DFT results

compound & symmetry & case & theory & remark & result & experiment \\
\hline
K5CuBi2 & R-3m & - & SCAN & - & calculated band gap 0.54 eV & - \\
TaW$_5$Mo & Fmm2 & - & PBEsol & - & calculated band gap 0.00 eV & - \\
Sr$_2$SeI$_2$ & P$\bar{3}$m1 & - & HSE06+D3(BJ) & - & calculated band gap 3.78 eV & - \\
Li$_4$OBr$_2$ & I4/mmm & (110) plane strained biaxially by +2% & r²SCANh & - & calculated E$_g$^dir 6.203 eV & - \\
Rb$_2$Cu$_2$TiS$_4$ & P4$_2$/mcm & (001) plane strained biaxially by -0.5% & PBEsol & - & cell volume per atom 22.2 Å3/atom & unstrained Rb2Cu2TiS4 (P42/mcm): volume = 22.95 Å³/atom (153 K, diffraction) \\
CaCu2Si2 & I4/mmm & - & RPA@r²SCAN & - & formation energy from the elements -0.35 eV/atom & - \\
CoPdSe3 & R3c & - & PET-OMAD-S (machine-learned potential) & - & elastic constant C$_{44}$ 42.78 GPa; ν$_{VRH}$ 0.354; longitudinal sound speed in the polycrystalline material 4.625 km s⁻¹; transverse wave speed c$_T$ in a polycrystalline solid 2.199 km s⁻¹; Debye temperature from elastic wave velocities 282.3 K & - \\
TaP & Cmcm & +2% biaxial (001) strain at constant perpendicular cell length & PBEsol & - & R at 589 nm 53.48 %; 589 nm refractive index 3.509; optical constant k at λ = 589 nm 3.137; 193 nm refractive index 2.243; optical constant k at λ = 193 nm 2.544 & - \\
Fe$_4$CoNi$_3$ & P4mm & - & MACE-MPA-0 (machine-learned potential) & without LO-TO splitting & maximum zone-center phonon frequency (no LO-TO splitting) 254 1/cm & - \\
VRu$_2$Ga & P4$_2$/mmc & - & TPSS & doubtful: it includes the strain energy of another functional's geometry & ΔE vs. Fm$\bar{3}$m order 58.39 meV atom⁻¹ & - \\
VPt7 & Fm-3m & - & LAK & - & D(E) averaged from about 0.2 eV below to about 0.2 eV above E$_F$ 1.344 states/eV per atom; spin polarization ratio near the Fermi energy -13.25 %; maximum local spin moment 0.312 μ_B & - \\
Li$_3$CeSb$_2$ & P$\bar{3}$m1 & - & B1WC & - & calculated band gap 0.50 eV & - \\